crystal  symmetry  system  method  remark  result  experiment
GaCuS$_2$  P3m1  -  GGA-PBEsol  -  average DOS within approximately ±0.2 eV of the Fermi level 0.119 states/eV per atom  -
CuS  P4$_2$/mmc  +1% biaxial strain parallel to (001)  GGA-PBEsol  doubtful  perpendicular strain ε$_⊥$ along the (001) normal -0.772 %  -
V$_2$RbO$_5$  Pmmn  -  GGA-PBEsol  -  maximum site-projected spin moment 0.539 Bohr magnetons  -
Zr$_2$TaC$_3$  I4/mmm  -  GGA-PBEsol  -  density 9.153 g/cm³; ⟨d$_{NN}$⟩ 2.251 Å; cell parameter a 3.247 Å; unit cell dimension c 13.75 Å; mean distance between the carbon site and the 6 closest atoms 2.295 Å  -
Re$_2$GaCsO$_6$  P4/mmm  under +3.38% shear between [100] and [001]  RPBE  -  magnetic moment per atom 0.03 μB/atom  -
SnGeO$_4$  Pnc2  -3% biaxial strain parallel to (001)  r²SCAN  -  cell parameter a 4.857 Å; lattice parameter b 4.421 Å; unit cell dimension c 5.720 Å; density 6.905 g/cm³; ⟨d$_{NN}$⟩ 1.866 Å; distance from oxygen to the closest atom in its first coordination shell 1.823 Å  -
SnSiO$_4$  C2  +1.5% biaxial strain parallel to (100)  HSE06@PBE  -  calculated bandgap energy 4.61 eV  -
PbSn$_3$O$_4$  -  sheet  GGA-PBE  doubtful  ionization potential (IP) 5.40 eV  -
Ge$_2$S$_3$Te  R$\bar{3}$m  -  GGA-PBEsol  -  average DOS within approximately ±0.4 eV of the Fermi level 0.337 states/eV per atom  -
VTa$_5$C$_6$  P$\bar{3}$m1  uniaxial [11$\bar{2}$0] strain of +3%  vdW-DF-cx  -  average DOS within approximately ±0.4 eV of the Fermi level 0.374 states/eV per atom  -
ZrSi$_2$N$_4$  Cc  -  GGA-PBE  -  density 4.393 g/cm³; ⟨d$_{NN}$⟩ 1.772 Å; cell parameter a 6.265 Å; lattice parameter b 9.735 Å; unit cell dimension c 5.745 Å; β angle of the conventional unit cell 118.6 degrees  -
Na3BiSe3  P213  at 0.5 GPa  PBE+D3(BJ)  -  calculated smallest direct gap 1.916 eV  -
α-TeO$_2$  P4$_1$2$_1$2  uniaxial [110] strain of -1.2%  r²SCAN  -  cell volume per atom 14.8 Å3/atom  unstrained TeO2 (P41212): volume 14.70 Å³/atom (diffraction)
Pt5Se4  P21/c  -1.5% biaxial strain in the (001) plane  GGA-PBEsol  -  calculated bandgap energy 0.00 eV  -
h-BN  P63/mmc  -  PBE+D2  -  heat of formation -1.27 eV per atom  formation enthalpy -254.4 kJ/mol, or -1.318 eV/atom (hexagonal, 298 K)
NaFeSn2O6  C2/c  spins ferromagnetic  PW91+U  -  calculated bandgap energy 1.77 eV  -
AlGaLuN$_3$  Imm2  -  GGA-PBE  -  density 8.106 g/cm³; ⟨d$_{NN}$⟩ 2.096 Å; cell parameter a 3.075 Å; lattice parameter b 4.541 Å; unit cell dimension c 9.203 Å; mean distance between the lutetium site and the 6 closest atoms 2.279 Å  -
eta carbide (Fe$_2$C)  -  antiferromagnetic order between adjacent (001) planes  GGA-PBEsol  -  average DOS within approximately ±0.2 eV of the Fermi level 0.896 states/eV per atom; maximum site-projected spin moment 1.292 Bohr magnetons; total energy with respect to the ferromagnetically initialised solution 80.94 meV per Fe atom  -
MoNbSe$_2$Te$_2$  P3m1  -  optB88-vdW  -  cell volume per atom 24.5 Å3/atom  -
Ga$_2$InBN$_4$  Cm  -  GW (G₀W₀@PBE)  -  calculated bandgap energy 2.12 eV  -
GaIn$_3$N$_4$  Pm  -  r²SCAN  -  density 6.724 g/cm³; ⟨d$_{NN}$⟩ 2.055 Å  -
PtSTe  F-43m  -  r²SCAN  -  cell volume per atom 25.2 Å3/atom  -
Pb2RuGeO6  I4/m  -  r²SCAN  -  magnetic moment per atom 0.20 μB/atom  -
Zn$_5$S$_3$Se$_2$  R3m  -  GGA-PBEsol  -  hole eff. mass (directional harmonic avg.) 0.326 mₑ  -